Computed values

Rb2SrSn2S4 in C2/m, -1% biaxial strain in the (001) plane by r2SCAN meta-GGA → total energy per atom referenced to zero strain 1.147 meV atom⁻¹, average of the two in-plane principal stresses (tension taken as positive) -0.571 GPa
Ni₃Pd₃GeSi₅ in P4mm, under uniaxial strain of -1.2% in the [110] direction by HSE12s → theoretical band gap 0.0 eV
Ga2AlPAs2 in Imm2, -1% biaxial strain in the (010) plane by DFT-LDA → theoretical band gap 1.2 eV
LaYO2Te in I4mm, -0.8% biaxial strain in the (001) plane by HSE06 hybrid DFT → strain perpendicular to the (001) plane 0.528 %
K5PdAgO2 in P4/mmm, +1% uniaxial strain along [001] by HSE06 hybrid DFT → theoretical minimum direct energy gap 1.038 eV, total energy per atom referenced to zero strain 0.456 meV atom⁻¹, stress along the uniaxial loading direction (positive for tension) 0.552 GPa
bcc SF6 in Im-3m by GW (G0W0 from HSE06) → theoretical minimum direct energy gap 13.38 eV
Ga₂Rb₂As₂O in C2/m by HSE06 hybrid DFT → enthalpy of formation -0.9 eV/atom
1T-platinum diselenide in P3̄m1 by GGA-PBEsol → D(E) averaged from about 0.2 eV below to about 0.2 eV above EF 0.283 states/eV per atom, mean Fermi velocity ⟨vF⟩ 4.663 10⁵ m/s
Pt₂Sn₃S₇Se₃ in P3m1 by PET-MAD-S 1.6+D3(BJ) (machine-learned potential) → mean atomic volume 22 Å^3/atom
Pd₂HfO₆ in P3̄1m by DFT-LDA → compression modulus 239 GPa
GaNiIrCd in F4̄3m by DFT-LDA → lowest ω_opt(Γ) (< 0 if imaginary) 129.3 cm^-1
SnMn₂ in P6̄2m, ISPIN = 1 by vdW-DF-cx → D(E) averaged from about 0.2 eV below to about 0.2 eV above EF 1.709 states/eV per atom
Cr₃V₅ in P4/mmm by TM → D(E) averaged from about 0.2 eV below to about 0.2 eV above EF 1.195 states/eV per atom
A15 PdV₃ by MEAM (force field) → mean atomic volume 14 Å^3/atom [observed: volume 14.07 Å³/atom (diffraction)]
ordered Hf₀.₅Ti₀.₅Rh₃In₂ in Amm2, -2% equibiaxial strain in (001) by GGA-PBEsol → mean atomic volume 16 Å^3/atom
UPdAu4 in F-43m by mBEEF → D(E) averaged from about 0.2 eV below to about 0.2 eV above EF 2.890 states/eV per atom